First-principles data

With DFT (LDA), we obtain for Cu1 Rb1 S1 (space group #194) an effective mass of electrons of 0.14 m_e.
With DFT (r2SCAN), we obtain for YPt3P (space group P4mm) an intrinsic resistivity at 300 K of 32 μΩ cm.
With PET-OMAD-S (machine-learned potential), we obtain for Bi1 Na3 S4 (space group #121) a volume per atom of 30 Å^3/atom.
Calculations on Ag1 Ga2 Zr1 (space group #123) (at a pressure of 3 GPa) with DFT-PBEsol yield a minimum optical phonon frequency ω_min at the Γ point (imaginary modes negative) of 100.3 cm-1.
Calculations on RhPtCuAl (space group Pmmm) with DFT (r2SCAN) yield an enthalpy of formation of -0.7 eV/atom.
With PBEsol+DMFT, we obtain for SrNb2Si2C (space group P4/mmm) a largest long-lived d-shell local moment in the paramagnetic state of 0.154 μB, a largest equal-time local magnetic moment of any d shell of 1.702 μB and a QP mass enhancement of 1.142.
With DFT (LDA), we obtain for Hf1 In2 Mg1 O6 (space group #146) (remark: doubtful) an orientationally averaged effective hole mass (harmonic average) of 2.540 m_e.
With DFT-PBEsol, we obtain for Cl1 In1 (space group #63) ((001)-plane biaxial strain: -0.75%) a volume per atom of 27 Å^3/atom. When unstrained Cl1 In1 (P213) is measured, the volume is 29.56 Å³/atom (diffraction).
With DFT (r2SCAN), we obtain for CrB-type VB (space group #63) (remark: without LO-TO splitting) a highest optical phonon frequency at Γ of 792 cm-1.
With SevenNet-l3i5 (machine-learned potential), we obtain for ZrAlGa2 (space group P4/mmm) (on the lattice of ZrZnGa2) (remark: without LO-TO splitting) a highest optical phonon frequency at Γ of 245 cm-1.
With DFT-PBEsol, we obtain for Au1 La1 (space group #63) (cell parameters taken from LaNi) a DOS within ~0.2 eV of EF of 0.815 states/eV per atom, a Fermi velocity averaged over the Fermi surface of 3.942 10⁵ m/s, an unscreened plasma energy averaged over polarisation directions of 4.466 eV and a ρ0λ averaged over transport directions of 12.55 10⁻¹⁶ Ω m².
With DFT-PBEsol, we obtain for Au1 La1 O1 (space group #129) a bulk modulus of 84 GPa.
With DFT-PBEsol, we obtain for Al4 As1 P2 Sb1 (space group #38) (remark: doubtful) an average high-frequency dielectric constant of 9.764 and a long-wavelength index of refraction (isotropic average) of 3.125.
With DFT-PBEsol, we obtain for NiAs-type MgS (space group #194) a volume per atom of 17 Å^3/atom. In experiments on MgS (Fm-3m), the volume is 17.61 Å³/atom (diffraction).
Calculations on Ba2AgCuSb2 (space group P-6m2) with DFT-PBEsol yield a volume per atom of 29 Å^3/atom.
Calculations on Co1 Ni1 Sn2 (space group #164) with HSE03+SOC yield a DOS within ~0.2 eV of EF of 0.462 states/eV per atom and a Fermi velocity averaged over the Fermi surface of 7.546 10⁵ m/s.